Simulation summary

BaPd₆TiS₈ (space group Pm-3); r2SCAN meta-GGA; computed band gap E_g 0.00 eV
ZrNbSi₂ (space group Pmc2₁); r2SCAN meta-GGA; average volume per atom 16.4 Å³ per atom
Co₅Al (space group Cmmm); r2SCAN meta-GGA; shear modulus of elasticity 106 GPa; modulus of elasticity 267 GPa
WOI2 (space group P-1); HSE06+D3; enthalpy of formation -0.70 eV/atom
Sc₂Mn₃Fe(010) surface (space group Cmcm); r2SCAN meta-GGA; surface energy γ 1.65 J/m2
SiPN₃ (space group Cc); diffusion Monte Carlo on cohesion (with LDA's fixed nodes, against r2SCAN); diffusion Monte Carlo correction to the cohesive energy 0.01 eV/atom
Co5Ni2In11 (space group C2); r2SCAN meta-GGA; density ρ 8.52 g/cc; energy relative to competing phases 54 meV/atom; cohesive energy E_c 3.32 eV/atom; electronic density of states at the Fermi level N(E_F) 0.44 per eV per atom
zinc blende lithium bromide; r2SCAN+rVV10; enthalpy of formation -1.72 eV/atom; vs experiment: LiBr (Fm-3m): formation enthalpy = -350.2 kJ/mol (298 K, thermochemical tables)
CaBi(PO4)Cl2 (space group P21); r2SCAN+rVV10; enthalpy of formation -2.35 eV/atom
V2O5 (space group Pnma); G0W0 with the Bethe-Salpeter equation (from r2SCAN); lowest direct exciton energy (G0W0+BSE) 2.63 eV; computed E_b of the optical-gap exciton 1.22 eV
Si3B4 (space group P-1); r2SCAN meta-GGA; density ρ 2.38 g/cc; energy relative to competing phases 127 meV/atom; cohesive energy E_c 5.44 eV/atom; electronic density of states at the Fermi level N(E_F) 0.11 per eV per atom
Bi₂FeO₅ (space group Pmc2₁); r2SCAN+U; density ρ 7.90 g/cc; energy relative to competing phases 96 meV/atom; electronic density of states at the Fermi level N(E_F) 0.13 per eV per atom
Nb2Te5 (space group Cmcm); r2SCAN+rVV10; enthalpy of formation -0.45 eV/atom
MnCo₃Al₄ (space group P4/mmm); r2SCAN meta-GGA; largest local moment 3.04 Bohr magnetons; magnetization 0.17 T; Fermi-level spin polarization magnitude 43 %; min(E_non-FM) − E_FM 22 meV per magnetic atom
Y₂ZnNiSe₅ (space group P1); r2SCAN+rVV10; density ρ 5.10 g/cc; energy relative to competing phases 69 meV/atom; cohesive energy E_c 4.61 eV/atom; electronic density of states at the Fermi level N(E_F) 0.07 per eV per atom
CaSiAs₂ (space group I-42d); r2SCAN meta-GGA; average volume per atom 24.1 Å³ per atom
ScGaAl2O6 (space group Pna21); r2SCAN meta-GGA; enthalpy of formation -3.11 eV/atom
Fe₂Co₂Rh (space group R-3m); r2SCAN meta-GGA; shear modulus of elasticity 104 GPa; modulus of elasticity 266 GPa
Ti₄VNi₂Cu(310) surface (space group P4/mmm); r2SCAN meta-GGA; surface energy γ 2.15 J/m2
Cu₂MgSiTe₄ (space group C2/m); r2SCAN+rVV10; average volume per atom 25.6 Å³ per atom
LiBO₂ (lithium metaborate) (space group Pna2₁); PBE0; computed band gap E_g 10.81 eV; vs experiment: LiBO2 (P21/c): optical gap = 7.56 eV (vacuum-UV transmission cutoff)
ε-tantalum nitride (space group P-62m); r2SCAN meta-GGA; density ρ 14.25 g/cc; energy relative to competing phases -108 meV/atom; cohesive energy E_c 7.73 eV/atom; electronic density of states at the Fermi level N(E_F) 0.08 per eV per atom; vs experiment: density = 13800 kg/m³ (ε, hexagonal), cohesive energy = 7.8 eV per atom (hexagonal, atomization enthalpy at 298 K, thermochemical cycle)
YAuF₆ (space group I4/m); r2SCAN meta-GGA; enthalpy of formation -2.80 eV/atom
CaHf(BH4)6 (space group Fm-3); r2SCANh; computed minimum vertical gap between the valence and conduction bands 5.50 eV; density ρ 1.62 g/cc; energy relative to competing phases 9 meV/atom